First-principles data

Task: estimate the SCAN result for bcc Nb (shear strain of +5.4% between the [110] and [001] directions).
Answer: D(E) averaged from about 0.2 eV below to about 0.2 eV above EF 1.467 states/eV per atom and average Fermi velocity 5.744 10⁵ m/s

Task: estimate the DFT-PBEsol result for AgNi2AsO6 in R3, No. 146 (magnetic ordering: ferromagnetic).
Answer: formation energy per atom -0.82 eV atom⁻¹

Q: What does PBEsol+DMFT give for ErCuO3 in R-3c, No. 167 (remark: not the ground state)?
A: The long-time d-shell moment in the paramagnet (maximum over sites) is 0.124 μ_B, the largest instantaneous d-shell moment m_inst is 0.950 μ_B and the quasiparticle mass enhancement is 1.336.

Q: What does mBJ give for RbCuMnTe2 in I-4m2, No. 119 (-1.2% [001] uniaxial strain)?
A: The maximum local spin moment is 4.155 μ_B.

Task: estimate the LC-ωPBE result for wolframite-type MnMoO4.
Answer: net magnetization 0.83 Bohr magnetons per atom

Experiment gives TiS2 (P-3m1) a formation enthalpy of -407 kJ/mol (powder, thermochemical tables of Kubaschewski et al.).
Q: What does DFT (LDA) give for TiS2 in P63/mmc, No. 194?
A: The formation energy per atom is -1.32 eV atom⁻¹.

Q: What does DFT-r2SCAN give for V3W2 in R-3m, No. 166?
A: The crystallographic density Dx is 12.07 g/cm3, the mean distance to the closest neighbouring atom is 2.634 Å, the unit cell dimension a is 4.301 Å, the c lattice constant is 13.41 Å and the W-site bond length averaged over the 8 nearest neighbours is 2.646 Å.

Q: What does SCAN+rVV10 give for Sr4AuAg3 in Pmm2?
A: The D(E) averaged from about 0.2 eV below to about 0.2 eV above EF is 0.594 states/eV per atom.